Q: What does PBE+D3(BJ) give for WMoS2Se2 (space group P-6m2)?
A: The bulk modulus K is 60 GPa.

Q: What does PET-MAD-S 1.6 (machine-learned potential) give for Y<sub>2</sub>TlAs<sub>3</sub> (space group #187)?
A: The atomic volume is 25.5 Å^3/atom.

Q: What does MACE-MPA-0 (machine-learned potential) give for wurtzite indium(III) antimonide?
A: The atomic volume is 36.1 Å^3/atom.
Measurements on InSb (F-43m) find a volume of 33.85 Å³/atom (diffraction).

Task: estimate the DFT (LDA) result for Ti (space group P6/mmm) (+0.8% biaxial strain in the (11-20) plane).
Answer: calculated energy band gap 0.00 eV
As measured, unstrained Ti (P63/mmc) has a band gap of 0 eV (a metal, no gap).

Task: estimate the DFT-PBEsol result for W<sub>2</sub>TeO<sub>9</sub> (space group #123).
Answer: density of electronic states g(E) within roughly 0.4 eV on either side of the Fermi level 0.211 states/eV per atom

Q: What does DFT-PBE give for cubic vanadium monocarbide?
A: The formation energy is -0.51 eV/atom.
Experimentally, it has a formation enthalpy of -101.78 kJ/mol (298 K).

Task: estimate the r2SCAN+D3(BJ) result for YSc<sub>2</sub>InN<sub>4</sub> (space group #119).
Answer: lowest q = 0 optical phonon frequency ν<sub>opt</sub> (minus sign if imaginary) 148.2 cm-1

Q: What does r2SCAN+D3(BJ) give for antimony pentafluoride (space group #194)?
A: The nearest-neighbor distance averaged over all atoms is 1.859 Å and the Sb-site bond length averaged over the 5 nearest neighbours is 1.862 Å.

Task: estimate the revTPSS result for CdMgSSe (space group P3m1) (+1.5% biaxial strain in the (0001) plane, other dimensions held).
Answer: E<sub>strain</sub> 4.001 meV/atom and mean in-plane stress (negative in compression) 1.675 GPa

Q: What does DFT-PBE give for ordered K<sub>0.5</sub>Na<sub>0.5</sub>Cl (space group #164) ((0001) in-plane biaxial strain of -0.75%)?
A: The electron effective mass is 0.43 m0.

Q: What does r2SCAN+rVV10 give for In<sub>5</sub>SbSe<sub>2</sub>Te<sub>7</sub> (space group #156) (in the unit cell of Bi<sub>5</sub>SbSe<sub>2</sub>Te<sub>7</sub>)?
A: The density of electronic states g(E) within roughly 0.4 eV on either side of the Fermi level is 0.319 states/eV per atom.

Q: What does TPSS give for GeTi<sub>3</sub>O<sub>8</sub> (space group #5)?
A: The calculated smallest direct gap is 3.700 eV.

Q: What does MACE-MPA-0 (machine-learned potential) give for Ir<sub>2</sub>NiRhAl<sub>8</sub> (space group #21)?
A: The formation energy is -0.63 eV/atom.

Q: What does DFT-PBE give for rock-salt europium(II) oxide (+0.5% axial strain in the [111] direction)?
A: The atomic volume is 16.2 Å^3/atom.
When unstrained EuO (Fm-3m) is measured, the volume is 17.01 Å³/atom (diffraction).

Task: estimate the DFT (LDA) result for TaVCN (space group #156).
Answer: density of electronic states g(E) within roughly 0.2 eV on either side of the Fermi level 0.648 states/eV per atom and avg. Fermi velocity v<sub>F</sub> 2.919 10⁵ m/s

Q: What does DFT-r2SCAN give for ordered CdS<sub>0.5</sub>Se<sub>0.5</sub> (space group #156)?
A: The elastic stiffness constant C<sub>33</sub> is 88.05 GPa, the elastic stiffness constant C<sub>44</sub> is 13.36 GPa, the isotropic Poisson ratio (VRH) is 0.372, the speed of sound (longitudinal, polycrystalline) is 3.868 km s⁻¹, the polycrystalline transverse sound velocity is 1.748 km s⁻¹ and the Debye temperature derived from elastic moduli is 195.2 K.